double perovskite Ca2FeOsO6 (P21/c) by r2SCAN → calculated E_g 0.06 eV [experiment: band gap 1.2 eV]
MgCo2Sn (Fm-3m) by r2SCAN → calculated E_g 0.00 eV